Simulation summary

Co4 In1 Se8 (F-43m, no. 216) by DFT (r2SCAN) -> calculated band gap 0.00 eV
C17H16N2O4 (P-1, no. 2) by hybrid DFT (HSE06) -> calculated band gap 4.16 eV
C8H11ClN4S (P-1, no. 2) by hybrid DFT (HSE06) -> calculated band gap 3.84 eV
Yb2O3 (Ia-3) by hybrid DFT (HSE06) -> calculated band gap 4.61 eV [observed: band gap = 4.9 eV]
Ca1 Cd2 O4 Sr1 (Cmmm, no. 65) by DFT (r2SCAN) -> calculated band gap 0.79 eV
Cu1 Nb1 Rh1 Ta1 (Pmmm, no. 47) by DFT (r2SCAN) -> calculated band gap 0.00 eV
Ca1 F6 K2 Mg1 (P4/mmm, no. 123) by hybrid DFT (HSE06) -> calculated band gap 8.71 eV
Mo6 Nb1 V5 (Immm, no. 71) by DFT (r2SCAN) -> calculated band gap 0.00 eV
Pa1 S8 Tl3 Y3 (R-3m, no. 166) by hybrid DFT (HSE06) -> calculated band gap 1.93 eV
Cr1 Pt1 Zn2 (Fm-3m, no. 225) by DFT (r2SCAN) -> calculated band gap 0.00 eV
Fe4 Ir1 Rh1 (C2/m, no. 12) by DFT (r2SCAN) -> calculated band gap 0.00 eV
KP15 (potassium pentadecaphosphide) (P-1, no. 2) by hybrid DFT (HSE06) -> calculated band gap 1.99 eV [observed: band gap = 1.8 eV (single crystal, photoluminescence band peak)]
Cd1 Cs1 Np1 Se3 (Cmcm, no. 63) by hybrid DFT (HSE06) -> calculated band gap 1.98 eV
Sr2GaNbO6 (I4/m) by hybrid DFT (HSE06) -> calculated band gap 4.96 eV [observed: band gap = 3.8 eV (powder, diffuse reflectance)]
NiRhO2 (Pmmm) by r2SCAN+U -> calculated band gap 0.00 eV
Zn4MnOS4 (Cm) by hybrid DFT (HSE06) -> calculated band gap 2.60 eV
Ag3PS4 (silver orthothiophosphate) (P-43n, no. 218) by hybrid DFT (HSE06) -> calculated band gap 1.87 eV [observed: Ag3PS4 (Pmn21): band gap = 2.43 eV (powder, diffuse reflectance)]
CaCrF4 (I4/mcm) by hybrid DFT (HSE06) -> calculated band gap 4.49 eV
Ga2 In2 La1 (I4/mmm, no. 139) by DFT (r2SCAN) -> calculated band gap 0.00 eV
C14H19NO5S (P21, no. 4) by hybrid DFT (HSE06) -> calculated band gap 5.59 eV
K2 S3 U1 (C2/m, no. 12) by hybrid DFT (HSE06) -> calculated band gap 2.47 eV
Ba1 Ge2 In1 S6 (C2/c, no. 15) by hybrid DFT (HSE06) -> calculated band gap 0.00 eV
Ce1 I6 K2 Rb1 (R3, no. 146) by hybrid DFT (HSE06) -> calculated band gap 4.43 eV
Se1 Te2 (R3m, no. 160) by hybrid DFT (HSE06) -> calculated band gap 0.76 eV